First-principles data

Compound	Symmetry	System	Functional	Volume [Å³ per atom]	measured
magnetite (triiron tetraoxide)	Fd-3m, #227	+2% uniaxial strain along [110]	GGA-PBEsol	10.1	unstrained Fe3O4 (Fd-3m): volume 10.49 Å³/atom (diffraction)
Ba1 Br1 Lu1 Te2	P4/mmm, #123	-	GGA-PBEsol	35.5	-
B4 magnesium selenide	-	-0.75% uniaxial strain along [11-20]	HSE06 hybrid DFT	26.2	-
Co3Pd2Si5	P4/mmm	-	GGA-PBEsol	11.7	-
Cs2NaNbOF5	I4mm	+0.5% uniaxial strain along [110]	GGA-PBEsol	16.9	-
Pb2 S1 Se1 Sn2 Te2	R3m, #160	-	PET-OMat-S (machine-learned potential)	30.7	-
Fe2PtAl3	P4/mmm	-2% uniaxial strain along [100]	GGA-PBEsol	12.2	-
tristrontium dibismuthide (Sr3Bi2)	R-3, #148	-	GGA-PBEsol	38.9	-
Bi6S2Te7	C2/m	-	rev-vdW-DF2	33.1	-
Sc4InSeS2	P2/m	-	GGA-PBEsol	19.3	-
Nb1 Pt1	P2/m, #10	-	r2SCAN meta-GGA	16.2	-
Al1 As2 In2 N1	P-3m1, #164	-	r2SCAN meta-GGA	17.8	-
F6 Pt1 Tl2	P-3m1, #164	-	GGA-PBEsol	16.1	-
α-carbon monoxide	-	-	r2SCAN+D4	20.2	-
Ge1 W2	P-31m, #162	-	DFT-LDA	17.8	-
Ag1 Sb1 Zr1	Pnma, #62	-	HSE06 hybrid DFT	21.1	-
diamond cubic elemental silicon	-	-	r2SCAN meta-GGA	20.1	volume 20.02 Å³/atom (diffraction)
Cs4TaNb3N8	P-4	-	r2SCAN meta-GGA	21.3	-
C18H10F3NO6S4	P-1, #2	at 2 GPa	rVV10	10.3	C18H10F3NO6S4 (P-1) at ambient pressure: volume 11.74 Å³/atom (300 K, diffraction)
γ-magnesium dihydride	Pbcn, #60	-0.8% uniaxial strain along [010]	GGA-PBEsol	9.8	unstrained MgH2 (P42/mnm): volume 10.27 Å³/atom (diffraction)
Co1 Cu2 Ni2	Imm2, #44	-	GGA-PBEsol	10.7	-
Al2 Ir3 Mo1	P4/mmm, #123	-	DFT-LDA	13.5	-
naphthalene (C10H8)	P2_1/c, #14	at 1.5 GPa	r2SCAN+D3(BJ)	8.3	C10H8 (P21/c) at ambient pressure: volume 9.50 Å³/atom (80 K, diffraction)
AgHF2	P63/mmc	+2.4% biaxial strain in the (0001) plane	MS1	14.8	-
C8H8N2S2	C2/c, #15	at 3 GPa	rVV10	9.3	-
Ge1 Si2	P-3m1, #164	-2.4% biaxial strain in the (0001) plane	GGA-PBEsol	20.2	-
Nb3 S4 Se4 Ti1	P3m1, #156	at 1.5 GPa	r2SCAN+D3(BJ)	20.3	-
Mo3 S6 Te2 Ti1	P3m1, #156	-	rev-vdW-DF2	19.8	-
Au5 Ta1	P4/mmm, #123	+1.5% uniaxial strain along [100]	r2SCAN meta-GGA	17.6	-
Al1 In5 P4 Sb2	P3m1, #156	-	HSE06 hybrid DFT	27.7	-
Ag1 Bi1 Ca1	P6_3mc, #186	-	r2SCAN meta-GGA	26.6	-
Ag1 Au1 Ga2 Se4	I-4, #82	+0.75% uniaxial strain along [100]	GGA-PBEsol	24.5	-